crystal, symmetry, system, method, remark, result, lab value
L12 Zr₃Al, -, -, DFT-PBE, -, lattice constant a 4.380 Å, a = 4.37 Å (L1_2)
Cs5P5Se12, P-4, -, r2SCAN+D3, -, formation energy -0.74 eV per atom, -
MnGeAs₂, No. 122, on the r2SCAN structure, "r2SCAN with independent particles and HSE06's gap, where absorption reaches 1 per μm", "by direct transitions alone, 0.28 eV above the indirect gap", theoretical optical gap 1.93 eV, -
face-centered cubic Sr, -, -, rev-vdW-DF2, -, lattice constant a 5.938 Å, a = 6.08 Å (fcc)
rock-salt KBr, Fm-3m, -, revTPSS, -, longitudinal speed of sound 2.95 km/s; transverse speed of sound 1.68 km/s; Debye temperature 163 K, "longitudinal speed of sound 3.032 km/s (NaCl structure, polycrystal, derived from elastic constants and density, VRH average), transverse speed of sound 1.696 km/s (rock salt, single crystal, 300 K, Hill average of single-crystal constants, ultrasonic pulse), Debye temperature 174 K (cubic)"
CsDyZnTe₃, No. 63, -, r2SCAN0, 4f levels left out, theoretical band gap 3.04 eV, "band gap 2.12 eV (orthorhombic, approximate)"
Ba₂YCu₃O₇, No. 47, -, "PBEsol, at 300 K with vibrations, on the crystal relaxed again in that", -, volume 13.2 Å³ per atom, volume 13.33 Å³/atom (diffraction)
corundum-type Cr₂O₃, -, -, BEEF-vdW, -, isotropic shear modulus 102 GPa; isotropic Young's modulus 260 GPa; isotropic Poisson's ratio 0.280; elastic constant C11 309 GPa; elastic constant C12 123 GPa; elastic constant C13 152 GPa, "shear modulus 123.2 GPa (eskolaite, single crystal, 298 K, isotropic average), Young's modulus 314 GPa (experimental value quoted through Pina et al.), Poisson's ratio 0.266 (isotropic average of measured elastic constants), C11 374 GPa (eskolaite, 298 K), C12 148 GPa (single crystal), C13 175 GPa (single crystal)"